compound	symmetry	system	theory	remark	result	experiment
Ga2Co3Fe3C	P4mm	-	PBE	-	unit cell dimension a 3.769 Å; unit-cell edge length c 7.146 Å; ρ_calc 8.108 g/cc; nearest-neighbor distance averaged over all atoms 2.183 Å; shortest center-to-vertex distance in the Co coordination polyhedron 1.885 Å; first-shell Co bond distance (max.) 1.886 Å	-
NbMoN2	P-6m2	-	PBE	-	electronic DOS in a window of about ±0.2 eV centered on the Fermi energy 0.450 states/eV per atom; average Fermi velocity 3.981 10⁵ m/s	-
WTiNb2O8	Cm	at 3 GPa	r2SCAN	doubtful: the cells may differ in a second way, such as a distortion that only some of them made, so their differences needn't come from the stated change	unit cell dimension a 12.41 Å; lattice constant b 3.978 Å; unit-cell edge length c 6.337 Å; ρ_calc 6.070 g/cc; nearest-neighbor distance averaged over all atoms 1.909 Å; shortest center-to-vertex distance in the W coordination polyhedron 1.903 Å	-
InGaS2	R3m	on the lattice of InGaSe2	PET-MAD-S 1.6+D3(BJ) (machine-learned potential)	-	elastic stiffness constant C11 62.57 GPa; elastic stiffness constant C12 13.36 GPa; elastic stiffness constant C13 -0.10 GPa; elastic stiffness constant C33 -0.27 GPa; elastic stiffness constant C44 4.69 GPa	-
MnHgTe2	P-3m1	on the lattice of CdMnTe2	PBEsol	-	magnetization M 0.9 Bohr magnetons per atom	-
Te3Cl2	P21/c	-	PBE+D3(BJ)	doubtful	effective mass of electrons 0.41 mₑ	-
LiCuBi2S6	R3	+2.4% biaxial strain in the (0001) plane	PBE	-	average volume per atom 23 Å3/atom	-
TaLi2SbO6	P4/m	-	BLYP+U	-	effective mass of electrons 0.34 mₑ	-
Al2GaSb3	P3m1	+2.4% uniaxial strain along [0001]	PBE	without LO-TO splitting	highest-frequency Γ mode without LO–TO splitting 303 cm⁻¹	-
PdPtFeMn	Pmmm	-	PBE	not the ground state	E_f -0.1 eV atom⁻¹	-
BiAgBa	P63/mmc	-	r2SCAN	-	theoretical VBM–CBM gap 0.0 eV	-
Al2MgSiO6	P-3m1	-1.5% biaxial strain in the (0001) plane	GW (G0W0@PBEsol)	-	theoretical direct gap Eg,dir 4.561 eV	-
CdI2-type HfS2	-	-1% biaxial strain in the (0001) plane	PBE+D3(BJ)	-	theoretical direct gap Eg,dir 1.739 eV	-
SnHfCd4O8	P2/m	-	MACE-MPA-0 (machine-learned potential)	-	lowest Γ-point phonon frequency excluding acoustic modes (imaginary reported as negative) 61.17 cm⁻¹	-
B2 MgAu	Pm-3m	+3.6% uniaxial strain along [001]	revPBE+D3(BJ)	doubtful	strain energy 2.181 meV per atom	-
NiPtGeSi	Pmc21	-	PBE	doubtful: it includes the strain energy of another functional's geometry	E_f -0.4 eV atom⁻¹	-
Si6CGe5	P3m1	+3% biaxial strain in the (0001) plane, other dimensions held	PBEsol	-	nearest-neighbor distance averaged over all atoms 2.318 Å; shortest center-to-vertex distance in the Si coordination polyhedron 1.902 Å; first-shell Si bond distance (max.) 2.426 Å	-
HfSc6MgO12	C2	-	PW91	doubtful: it includes the strain energy of another functional's geometry	E_f -3.4 eV atom⁻¹	-
SiTe2	I-42d	-	PET-MAD-S 1.6 (machine-learned potential)	-	average volume per atom 34 Å3/atom	-
LaCu2Si2	I4/mmm	-	PBEsol	-	electronic DOS in a window of about ±0.2 eV centered on the Fermi energy 0.282 states/eV per atom	-
NiCoFe2	P4/mmm	at 5 GPa	PBEsol	-	volume strain εV -2.208 %	-
NaBS2	P21/c	+2.25% biaxial strain in the (001) plane	HSE06@PBE	-	theoretical VBM–CBM gap 3.2 eV	-
ScTeCl	-	isolated sheet, +2% uniaxial strain along a shortest lattice vector, other dimensions held	HSEsol	-	theoretical VBM–CBM gap 2.9 eV	-
Ga7PAs6	R3	on the lattice of In7PAs6	PBE0	doubtful: the run may have ended in a false, metastable or unconverged electronic or spin state	theoretical VBM–CBM gap 0.7 eV	-
Se	C2/m	at 3 GPa	r2SCAN	-	unit cell dimension a 6.737 Å; lattice constant b 3.751 Å; unit-cell edge length c 5.188 Å; ρ_calc 6.005 g/cc; nearest-neighbor distance averaged over all atoms 2.632 Å; shortest center-to-vertex distance in the Se coordination polyhedron 2.610 Å	Se (hexagonal chains, P3121) at ambient pressure: density 4.81 g/cm³ (298 K)
Cu2Mn	Pnma	-	LDA	-	electronic DOS in a window of about ±0.4 eV centered on the Fermi energy 0.725 states/eV per atom; largest on-site spin moment 3.062 Bohr magnetons	-
InAgNi2	P-6m2	+3% biaxial strain in the (0001) plane, other dimensions held	LDA	-	electronic DOS in a window of about ±0.4 eV centered on the Fermi energy 0.772 states/eV per atom	-
WMoSe4	P-6m2	+0.8% biaxial strain in the (0001) plane	PBEsol	-	theoretical VBM–CBM gap 0.8 eV	Mo0.5W0.5Se2 (monolayer, P63/mmc): optical gap 1.63 eV (monolayer, 12 K, photoluminescence)
AlGa2BAs4	P3m1	-1.5% uniaxial strain along [1-100]	PET-OMAD-S (machine-learned potential)	-	lowest Γ-point phonon frequency excluding acoustic modes (imaginary reported as negative) 46.78 cm⁻¹	-
ZnMgGe2O6	R3	-	SevenNet-l3i5 (machine-learned potential)	-	bulk elastic modulus 161 GPa	-
InBSb2	P-4m2	-	WC	-	electronic DOS in a window of about ±0.2 eV centered on the Fermi energy 0.130 states/eV per atom	-
ZnLi3	Fm-3m	-	PET-OMAD-S (machine-learned potential)	-	bulk elastic modulus 25 GPa	-